NaGaTe2 (P-3m1), on the lattice of NaInTe2 by hybrid DFT (HSE06) → computed direct band gap 0.857 eV
Na2 S4 Si1 Zn1 (I-4) by hybrid DFT (HSE06) → computed direct band gap 4.445 eV
SrAl2S4 (I422) by DFT (r2SCAN) → computed direct band gap 4.430 eV
Ag1 Ga1 Hg2 S2 Se2 (Cm) by HISS → computed direct band gap 1.072 eV, harmonic mean of the directional hole effective masses 0.365 m_0
ordered Mg₀.₂Zn₀.₈O (I-4) by DFT (r2SCAN) → computed direct band gap 1.681 eV [observed: Mg0.2Zn0.8O (alloy, Fm-3m): smallest direct gap 4.73 eV (film, abstract says band gap)]
Cd4S2SeTe (R3m), +1.5% uniaxial strain along [1-100], other dimensions held by r2SCAN0+SOC → computed direct band gap 1.349 eV, energy relative to the unstrained structure 1.616 meV per atom, uniaxial stress (tension positive) 1.216 GPa
LaTlOSe2 (Aem2) by PBE0 → computed direct band gap 2.331 eV
zinc-blende SiGe (F-43m), +2.25% uniaxial strain along [110] by DD-r2SCANH → computed direct band gap 2.163 eV